We ran PBE on S substituting for As in wurtzite GaAs in P63mc (under -1.2% of biaxial strain in the (0001) plane, 1 in 36) and found that its theoretical widest gap near the Fermi level is 0.230 eV and its theoretical gap between filled and empty levels is 0.000 eV. As measured, undoped GaAs (F-43m) has a band gap of 1.43 eV (bulk). We ran PBE on Ge substituting for Bi in a sheet of MnBi2Se2Te2 (1 in 8) and found that its theoretical widest gap near the Fermi level is 0.269 eV and its theoretical gap between filled and empty levels is 0.000 eV. When a neutral O vacancy (next to 2 Ge and 1 Si) in SiGeO4 in Cmmm (24-atom cell) is calculated with HSE06@PBE, the theoretical widest gap near the Fermi level is 3.013 eV and the theoretical gap between filled and empty levels is 3.013 eV. When a F-on-O substitution in 2H delafossite AgAlO2 (1 out of 16) is calculated with PBEsol, the theoretical widest gap near the Fermi level is 1.095 eV and the theoretical gap between filled and empty levels is 0.000 eV. Measurements on undoped AgAlO2 (Pna21) find a band gap of 2.83 eV. We ran r2SCAN+D3(BJ) on rutile SnO2 in P42/mnm, #136 and found that its theoretical widest gap near the Fermi level is 1.219 eV and its theoretical gap between filled and empty levels is 1.219 eV. In the lab, it shows a band gap of 3.5 eV (rutile). When a P-on-S substitution in LiGaS2 in P-3m1, #164 (1 out of 18) is calculated with PBEsol (remark: doubtful: the moment doesn't fit the electron count, so bands are partly filled on this k-mesh), the theoretical widest gap near the Fermi level is 1.020 eV and the theoretical gap between filled and empty levels is 0.000 eV. As measured, undoped LiGaS2 (orthorhombic Pna21) has a band gap of 4.15 eV (single crystal, optical absorption). We ran PBEsol on a neutral Pb monovacancy (8-fold site) in antiferroelectric orthorhombic PbHfO3 (calculated in a cell of 40 atoms) (remark: doubtful: the moment doesn't fit the electron count, so bands are partly filled on this k-mesh) and found that its theoretical widest gap near the Fermi level is 2.895 eV and its theoretical gap between filled and empty levels is 0.000 eV. Experimentally, undoped PbHfO3 (perovskite, Pbam) has a band gap of 3.4 eV (optical measurement). We ran r2SCAN on a neutral Mn monovacancy in rhodochrosite (MnCO3) (calculated in a cell of 40 atoms) and found that its theoretical widest gap near the Fermi level is 2.091 eV and its theoretical gap between filled and empty levels is 0.000 eV. We ran r2SCAN on a neutral Al self-interstitial in Ag2AlGaTe4 in I-4, #82 (calculated in a cell of 32 atoms) and found that its theoretical widest gap near the Fermi level is 0.230 eV and its theoretical gap between filled and empty levels is 0.000 eV. When a neutral O monovacancy in GeO2 in I41/amd, #141 (calculated in a cell of 30 atoms) is calculated with HSE06@PBE, the theoretical widest gap near the Fermi level is 2.282 eV and the theoretical gap between filled and empty levels is 2.282 eV. Experiment gives undoped GeO2 (rutile, P42/mnm) an optical gap of 5.35 eV (direct-allowed transition). When a Zn-on-In substitution (site 1 of 2) in In2GaAl3N6 in Cm, #8 (1 out of 6) is calculated with PBEsol, the theoretical widest gap near the Fermi level is 1.721 eV and the theoretical gap between filled and empty levels is 0.000 eV. We ran PBE on a neutral Sb vacancy (next to 3 Al and 1 In) in InAlSb2 in R3m (28-atom cell) (remark: doubtful: the moment doesn't fit the electron count, so bands are partly filled on this k-mesh) and found that its theoretical widest gap near the Fermi level is 0.273 eV and its theoretical gap between filled and empty levels is 0.000 eV. We ran HSEsol on neutral antisite Si on the Ti sublattice (site 2 of 2) in TiSiC2 in P3m1, #156 (calculated in a cell of 32 atoms) and found that its theoretical widest gap near the Fermi level is 1.835 eV and its theoretical gap between filled and empty levels is 1.835 eV. When ReNCl4 in I4, #79 is calculated with rev-vdW-DF2, the theoretical widest gap near the Fermi level is 1.189 eV and the theoretical gap between filled and empty levels is 0.856 eV. When ordered Ge0.75Si0.25 in P63mc, #186 (ε_biaxial = -1.6%, strain plane (0001)) is calculated with PBE0, the theoretical widest gap near the Fermi level is 1.490 eV and the theoretical gap between filled and empty levels is 1.490 eV. We ran revPBE on In3P2As in P3m1 and found that its theoretical widest gap near the Fermi level is 0.330 eV and its theoretical gap between filled and empty levels is 0.330 eV.